DFT results

* zirconium nitride bromide (ZrNBr), freestanding sheet, +1% in-plane biaxial strain: HSE06@PBE ionization energy 7.04 eV
* Ir₃MnN (Pm3̄m, #221): PET-OMat-S (machine-learned potential) (remark: not the ground state) lowest optical phonon at the zone centre (negative if imaginary) -177.0 cm⁻¹
* AsF5 (P63/mmc): rev-vdW-DF2 electron effective mass 0.86 electron masses
* Nb2Se3 (P21/m), -2.4% uniaxial strain along [100]: PBE volume 20.3 Å³ per atom; vs measured: unstrained Nb2Se3 (P21/m): volume 20.02 Å³/atom (diffraction)
* ordered TiW₀.₅Mo₀.₅Al₆ (I4/mmm, #139): EAM (force field) (remark: doubtful: it relaxed to a cell whose proportions differ from the given one's by over 8%) shear modulus (Hill average) 24.17 GPa, Young's modulus (Hill average) 64.55 GPa, elastic constant C11 107.6 GPa, elastic constant C12 41.75 GPa, elastic constant C13 52.59 GPa, elastic constant C33 80.80 GPa
* TiPd₄AlI₂ (Imm2, #44), -1.2% equibiaxial strain in (001): PBE+D3(BJ) density of states within about 0.2 eV of the Fermi level 0.760 states/eV per atom, energy relative to the unstrained cell 1.699 meV/atom, mean in-plane stress, positive in tension -0.986 GPa
* Zr₂HfSiO₈ (Cmm2, #35): PBE hole mass (harmonic mean over directions) 2.333 m_e
* cesium oxide (Cs₂O) (R3̄m, #166): LDA computed band gap 0.42 eV; vs measured: band gap 2.0 eV
* Ba₂PbHfO₆ (P4/mmm, #123): PBE bulk modulus 129 GPa
* PdCuTi₄ (P4/mmm, #123): PBE density 5.441 g/cm³, mean distance to the nearest neighbour 2.603 Å, lattice constant a 4.397 Å, lattice constant c 5.707 Å, mean distance from the Ti site to its 10 nearest neighbours 2.863 Å
* Si (I-43m), +2.4% uniaxial strain along [001]: PBE lowest optical phonon at the zone centre (negative if imaginary) 118.1 cm⁻¹, mean electronic relative permittivity 12.12; vs measured: unstrained Si (Fd-3m): electronic permittivity 11.9 (optical frequency)
* SrZrZn₄Si₄ (P4mm, #99): PBEsol (remark: doubtful: it includes the strain energy of another functional's geometry) formation energy -0.16 eV per atom
* NbAlCoNi (Pmmm, #47): PBE density of states within about 0.2 eV of the Fermi level 0.820 states/eV per atom, mean Fermi velocity 3.274 10⁵ m/s
* ordered Ba₀.₅Sr₀.₅TiO₃ (Pm, #6): MACE-MPA-0 (machine-learned potential) volume 12.9 Å³ per atom
* galena (lead sulfide) (Fm3̄m, #225): GW (G0W0 from PBE) computed band gap 0.82 eV; vs measured: band gap 0.41 eV (direct)
* PbAl₂SnO₆ (P4/mmm, #123): MACE-MPA-0 (machine-learned potential) bulk modulus 167 GPa